First-principles data

Al₂GaP₂Sb [I-4m2] / HLE16 / mean electronic dielectric constant ε_∞: 8.457 / long-wavelength index of refraction (isotropic average): 2.908
Na4SeS3 [P3m1] / GGA-PBEsol (remark: doubtful) / mean electronic dielectric constant ε_∞: 4.772 / long-wavelength index of refraction (isotropic average): 2.184
Ag₃ScP₂O₈ [C2/m] / GGA-PBEsol / mean electronic dielectric constant ε_∞: 4.191 / long-wavelength index of refraction (isotropic average): 2.047
Pd₂RbCs₃Se₄ [Cm] / GGA-PBEsol / mean electronic dielectric constant ε_∞: 6.636 / long-wavelength index of refraction (isotropic average): 2.576
Bi₂Rb₂O₅ [P1] / GGA-PBEsol (remark: doubtful: the cells may differ in a second way, such as a distortion that only some of them made, so their differences needn't come from the stated change) / mean electronic dielectric constant ε_∞: 3.952
K₂FrF₃ [P-3m1] / GGA-PBEsol / mean electronic dielectric constant ε_∞: 2.303 / long-wavelength index of refraction (isotropic average): 1.518
Na₄Br₃Cl [Pm-3m] / GGA-PBEsol / mean electronic dielectric constant ε_∞: 2.840 / long-wavelength index of refraction (isotropic average): 1.685 / Δn (n_e − n_o): 0.000
Sr3AsSb [Pmmn] / GGA-PBEsol (remark: doubtful) / mean electronic dielectric constant ε_∞: 9.541 / long-wavelength index of refraction (isotropic average): 3.089
PdCaO₃ [P6₃22] / EV93 / mean electronic dielectric constant ε_∞: 5.069 / long-wavelength index of refraction (isotropic average): 2.252
ScIn2AlN4 [Pm] / GGA-PBEsol (remark: doubtful) / mean electronic dielectric constant ε_∞: 6.662 / long-wavelength index of refraction (isotropic average): 2.581
Rb₂FrBr₃ [P-3m1] / SG4 / mean electronic dielectric constant ε_∞: 2.545 / long-wavelength index of refraction (isotropic average): 1.595 / Δn (n_e − n_o): 0.004
V₂InAlO₈ [C2/m] / GGA-PBEsol / mean electronic dielectric constant ε_∞: 4.178 / long-wavelength index of refraction (isotropic average): 2.044
Co₄Nb₄SiGe₃ [P-43m] / GGA-PBEsol / mean electronic dielectric constant ε_∞: 22.57 / long-wavelength index of refraction (isotropic average): 4.751 / Δn (n_e − n_o): 0.000
BaSrNi2O6 [P-6m2] / GGA-PBEsol (remark: doubtful) / mean electronic dielectric constant ε_∞: 6.593 / long-wavelength index of refraction (isotropic average): 2.568
Al₃N₂As [Cmc2₁] / GGA-PBEsol / mean electronic dielectric constant ε_∞: 7.788 / long-wavelength index of refraction (isotropic average): 2.791
Cd₅ZnSe₃S₃ [Pm] / GGA-PBEsol (remark: doubtful) / mean electronic dielectric constant ε_∞: 7.660 / long-wavelength index of refraction (isotropic average): 2.768
PdPtF8 [Imm2] / GGA-PBEsol (remark: doubtful) / mean electronic dielectric constant ε_∞: 6.477 / long-wavelength index of refraction (isotropic average): 2.545
Ca₃PBr₃ [Pm-3m] / GGA-PBEsol / mean electronic dielectric constant ε_∞: 5.224 / long-wavelength index of refraction (isotropic average): 2.285 / Δn (n_e − n_o): 0.000
Pb2Zr3O8 [C2/m] / GGA-PBEsol / mean electronic dielectric constant ε_∞: 5.023 / long-wavelength index of refraction (isotropic average): 2.241
BeCs₄P₂ [R-3m] / DFT-LDA / mean electronic dielectric constant ε_∞: 5.486 / long-wavelength index of refraction (isotropic average): 2.342
Ti₅Hf₇N₁₆ [Pm] / GGA-PBEsol (remark: doubtful) / mean electronic dielectric constant ε_∞: 12.97 / long-wavelength index of refraction (isotropic average): 3.601
HgZnMg₂Se₄ [Cm] / GGA-PBEsol (remark: doubtful) / mean electronic dielectric constant ε_∞: 6.923 / long-wavelength index of refraction (isotropic average): 2.631
MgSiO₃ [Cm] / GGA-PBEsol / mean electronic dielectric constant ε_∞: 3.275 / long-wavelength index of refraction (isotropic average): 1.810 [lab value: MgSiO3 (Pbca): electronic permittivity = 2.76 (along a, 60 K, polarised infrared reflectance); MgSiO3 (enstatite): refractive index = 1.66 (at 589 nm, single listed value)]
HgZnMg₂Se₂Te₂ [Amm2] / GGA-PBEsol (remark: doubtful) / mean electronic dielectric constant ε_∞: 7.885 / long-wavelength index of refraction (isotropic average): 2.808
Al6AsP5 [Cm] / GGA-PBEsol / mean electronic dielectric constant ε_∞: 8.519 / long-wavelength index of refraction (isotropic average): 2.919
Ag₂LiPSe₄ [I-42m] / GGA-PBEsol (remark: doubtful) / mean electronic dielectric constant ε_∞: 8.479 / long-wavelength index of refraction (isotropic average): 2.912
MgCu2SiSTe3 [Cm] / GGA-PBEsol (remark: doubtful) / mean electronic dielectric constant ε_∞: 10.17 / long-wavelength index of refraction (isotropic average): 3.188
Be₇MgC₄ [P-43m] / GGA-PBEsol (remark: doubtful) / mean electronic dielectric constant ε_∞: 7.237 / long-wavelength index of refraction (isotropic average): 2.690
WMgO₄ [I4₁/a] / GGA-PBEsol / mean electronic dielectric constant ε_∞: 4.434 / long-wavelength index of refraction (isotropic average): 2.106 / Δn (n_e − n_o): 0.036 [lab value: WMgO4 (P2/c): refractive index = 2.2027 (at 633 nm, greatest principal value, prism coupler)]
Li8TeSe3O16 [P2] / SOGGA / mean electronic dielectric constant ε_∞: 3.602 / long-wavelength index of refraction (isotropic average): 1.898
Au₃Rb₂CsSb₂ [R-3m] / GGA-PBEsol (remark: doubtful) / mean electronic dielectric constant ε_∞: 9.200 / long-wavelength index of refraction (isotropic average): 3.033
Pb₆Ca₄As₆O₂₄BrCl [P-3] / GGA-PBEsol / mean electronic dielectric constant ε_∞: 4.335 / long-wavelength index of refraction (isotropic average): 2.082 / Δn (n_e − n_o): 0.036